We ran r2SCAN+SOC on HgSnBi2 [Pm-3m] (remark: doubtful: it includes the strain energy of another functional's geometry) and found that its formation energy is 0.18 eV/atom.

We ran WC on Zr2TiZn3 [P4/mmm] and found that its density of states within about 0.2 eV of the Fermi level is 0.355 states/eV per atom.

When C2Cl3N [Cmc21] (at 3 GPa) is calculated with DFT (LDA), the mean electron effective mass is 1.21 m_e.

When C5H5FBrN [P21/m] (at 3 GPa) is calculated with rVV10, the computed smallest direct gap is 2.155 eV.

We ran DFT-HSE06 on Eu3HgSTe3 [R3m] (+1% biaxial strain in the (11-20) plane) and found that its net magnetic moment is 2.62 μB/atom.

We ran DFT-HSE06 on Sn2ZrPbO6 (tin zirconium lead oxide) [P4mm, No. 99] (at 2.5 GPa) and found that its computed band gap is 2.74 eV.

We ran DFT-r2SCAN on CSi5 [P2/c, No. 13] and found that its mean distance from the C site to its 4 nearest neighbours is 1.968 Å.

We ran r2SCAN+D3(BJ) on C8H12N4 [P-1, No. 2] (+2.4% uniaxial strain along [001], other dimensions held) and found that its computed smallest direct gap is 3.483 eV.

We ran DFT-PBEsol on B6NP4As [P3m1, No. 156] (at 10 GPa) and found that its computed smallest direct gap is 0.248 eV.

When Nb3Mo2Cu2 [R3m] is calculated with mBEEF (remark: doubtful: the average over energy may be far from the value at the Fermi level itself, and can even change the other way), the density of states within about 0.2 eV of the Fermi level is 1.056 states/eV per atom.

When In2Al3AsSb4 [R3m, No. 160] is calculated with DFT-r2SCAN, the lattice constant a is 4.412 Å, the lattice constant c is 53.95 Å, the density is 4.780 g/cm³ and the mean distance to the nearest neighbour is 2.642 Å.

We ran EAM (force field) on the Ti-Au-Al compound TiAuAl [P63/mmc, No. 194] (-0.75% biaxial strain in the (10-10) plane) and found that its energy relative to the unstrained cell is 0.904 meV/atom and its mean in-plane stress, positive in tension is -1.090 GPa.

When B2 NiAl [Pm-3m] is calculated with DFT-PBEsol, the elastic constant C44 is 128.6 GPa, the Poisson's ratio (Hill average) is 0.305, the longitudinal speed of sound in a polycrystal is 6.755 km/s, the transverse speed of sound in a polycrystal is 3.580 km/s and the elastic Debye temperature is 524.2 K. In the lab, it shows a C44 of 113 GPa (β2 (CsCl type), single crystal, 298 K) and a Poisson's ratio of 0.307.

When P8Se11S [P1, No. 1] is calculated with rev-vdW-DF2, the formation energy is -0.05 eV/atom.

When Ba3GeTe4 [P4/mmm, No. 123] is calculated with DFT-HSE06, the computed smallest direct gap is 1.669 eV and the median energy of the optical transitions is 3.583 eV.

When the Pt-Ga-Sn compound Pt6GaSn [Fm-3m, No. 225] (at 3 GPa) is calculated with DFT-PBEsol, the computed band gap is 0.00 eV.

When RbV4O9 (rubidium vanadium oxide) [Ama2, No. 40] is calculated with DFT-r2SCAN, the largest spin moment on one atom is 1.740 μB.

When UAl3 (uranium trialuminide) [Pm-3m, No. 221] (+2.25% uniaxial strain along [001], other dimensions held) is calculated with DFT-PBEsol (remark: not the ground state; doubtful), the mean Fermi velocity is 1.841 10⁵ m/s.

We ran DFT-HSE06 on the W-Rh-Co-Cu compound WRhCoCu [F-43m, No. 216] (remark: without LO-TO splitting) and found that its highest zone-center phonon frequency is 226 cm-1.

We ran DFT-HSE06 on B2 MnPd (+2.4% biaxial strain in the (001) plane) (remark: not the ground state; doubtful) and found that its energy relative to the unstrained cell is -6.709 meV/atom.

We ran DFT-PBEsol on TlTaF6 (thallium tantalum fluoride) [R-3m, No. 166] and found that its onset of strong absorption (10 per μm) is 5.785 eV, its reflectance at 589 nm is 6.220 %, its refractive index at 589 nm is 1.665, its extinction coefficient at 589 nm is 0.000, its refractive index at 193 nm is 2.339 and its extinction coefficient at 193 nm is 0.208.

We ran DFT-HSE06 on In4GaSb2As3 [Cm, No. 8] and found that its computed smallest direct gap is 0.152 eV.

When rhombohedral graphite (carbon) [R-3m, No. 166] (+2.4% uniaxial strain along [1-100]) is calculated with DFT (LDA), the energy relative to the unstrained cell is 15.70 meV/atom and the uniaxial stress, positive in tension is 24.12 GPa.

When AlGa5N5As [P-6m2] is calculated with rev-vdW-DF2 (remark: doubtful: two programs disagree under rev-vdW-DF2), the computed band gap is 0.00 eV.

When ZnIn4P4S [R3m, No. 160] is calculated with SevenNet-0 (machine-learned potential), the lowest optical phonon at the zone centre (negative if imaginary) is 38.95 cm⁻¹.

We ran vdW-DF-C09 on Ta2WB6 [R-3m] (-2% uniaxial strain along [11-20]) and found that its computed band gap is 0.00 eV.

When the Pt-Ag-Au compound Pt6AgAu [P4/mmm, No. 123] is calculated with TPSS, the density of states within about 0.2 eV of the Fermi level is 0.925 states/eV per atom.

We ran DFT-PBEsol on the In-Au-Sn compound In2Au2Sn3 [I4/mmm, No. 139] (+1.5% uniaxial strain along [010]) and found that its volume is 23.0 Å³/atom.

When BaMoO4 (barium molybdate(VI)) [I41/amd, No. 141] is calculated with DFT-r2SCAN, the mean electron effective mass is 1.12 m_e.

When half-Heusler NbIrGe [F-43m, No. 216] is calculated with DFT-HSE06, the volume is 17.7 Å³/atom. As measured, NbIrGe (Pnma) has a volume of 15.52 Å³/atom (diffraction).

We ran WC on HfVF6 (hafnium vanadium fluoride) [Fm-3m, No. 225] and found that its formation energy is -3.51 eV/atom.

We ran DFT-PBEsol on Cs6OSe2 [P-3m1, No. 164] and found that its mean electron effective mass is 0.30 m_e.